InGa4AlN6 (space group Cm), (010) surface, 14.7 Å film | r2SCAN+D3(BJ)-ATM | ionisation energy: 6.2 eV
TiNbN₂(001) surface (space group No. 141), 10.7 Å slab | r2SCAN | mean distance to the closest neighbouring atom: 2.106 angstrom | z_max − z_min of the slab's atomic positions: 8.935 angstrom | minimum distance between any two atoms: 1.989 angstrom
Ga₃As₂Sb(100) surface (space group No. 44), 4.1 Å slab | optB88-vdW (remark: doubtful: it includes the strain energy of another functional's geometry) | surface energy γ: 0.5 J/m²
Li₃Au (space group No. 225) | rSCAN | mean density of states in a window of roughly ±0.2 eV centred on E_F: 0.307 states/eV per atom | mean Fermi velocity ⟨v_F⟩: 7.667 10⁵ m/s
L12 ScAl₃(111) surface (space group No. 221), 14.1 Å slab | PBE (remark: doubtful: it includes the strain energy of another functional's geometry) | surface energy γ: 1.2 J/m²
3R-Nb₂CS₂ | vdW-DF-C09 | theoretical E_g: 0.0 eV [observed: Nb2CS2 (MXene): band gap = 0 eV (a metal, no gap)]
NbNO(100) surface (space group No. 109), 5.9 Å slab | PBEsol | ionisation energy: 6.3 eV
CoAg (space group No. 187) | PET-OMat-S (machine-learned potential) | V/N: 15 Å³/atom
TiSi2O6 (space group C222), neutral Si vacancy, 36-atom cell, from the pure elements | r2SCAN (remark: doubtful: it includes the strain energy of another functional's geometry) | formation energy E_f: 14.3 eV
β-HgS (space group No. 216) | r2SCAN | lattice parameter a: 5.937 angstrom [observed: a = 5.852 Å (sphalerite, 298 K)]
ZrWC₂ (space group No. 187) | PBEsol | lowest Γ-point phonon frequency excluding acoustic modes (imaginary reported as negative): 169.9 cm^-1
ZrVSe₄(010) surface (space group No. 7), 12.6 Å slab | PBEsol | surface energy γ: 1.0 J/m²
IrPdGe(100) surface (space group No. 129), 3.8 Å slab | RPBE (remark: doubtful: it includes the strain energy of another functional's geometry) | surface energy γ: 1.4 J/m²
HfZr₂TiO₈ (space group No. 82), lutetium-on-zirconium substitution (Lu_Zr) (8-fold site), 25% Lu-doped | PBEsol | lattice parameter a: 5.040 angstrom | cell length c: 10.41 angstrom | average distance from the dopant site to its 8 nearest neighbors: 2.283 angstrom | atomic volume change ΔΩ/Ω_0: 1.700 %
CsGaS₂-mC16(001) surface (space group No. 15), 8.3 Å slab | PBE | surface energy γ: 0.4 J/m²
PdSeS(001) surface (space group No. 14), 8.7 Å slab | PBEsol | surface energy γ: 0.6 J/m²
Hf₃TiAuZn (space group No. 8) | PET-OMat-S (machine-learned potential) | Voigt–Reuss–Hill shear modulus: 49.98 GPa | polycrystalline Young's modulus (Hill): 130.9 GPa | largest normal-mode wavenumber at the simulation cell's Brillouin-zone center: 238.0 cm^-1 | mixing enthalpy with respect to C2/m Hf₄AuZn and C2/m Ti₄AuZn: 9.621 meV per atom
AgBiMo₂O₈ (space group No. 82) | PBEsol | electron effective mass m*: 1.58 mₑ
Li₂Ag₄ZnGa (space group No. 123) | PBE (remark: doubtful: it includes the strain energy of another functional's geometry) | mixing enthalpy with respect to Fm-3m LiAg₂Ga and Fm-3m LiAg₂Zn: -2.643 meV per atom
CoPt, (11-20) thin film, thickness ≈ 8 Å, indexed as {110} in the underlying cubic cell | PBEsol | theoretical E_g: 0.0 eV
SrZnO2 (space group Pnma) | PBEsol | theoretical lowest direct band-gap energy E_dir: 2.219 eV [observed: SrZnO2 (Pnma): band gap = 3.95 eV (nanostructure, optical absorption edge)]
ScCu₂AlO₄ (space group No. 164), neutral missing scandium atom (v_Sc), 32-atom simulation cell, with respect to the elemental phases | LAK (remark: doubtful: it includes the strain energy of another functional's geometry) | formation energy E_f: 10.7 eV
kawazulite (Bi₂SeTe₂), atomically thin sheet, thickness 1 layer | RPBE+D3(BJ) | theoretical E_g: 1.0 eV [observed: bulk Bi2SeTe2 (kawazulite, rhombohedral tetradymite-type, R-3m): band gap = 0.3 eV (single crystal, 295 K, infrared reflectance with Kramers-Kronig analysis)]
GaTe, atomically thin sheet | PBEsol | electron affinity (EA): 3.8 eV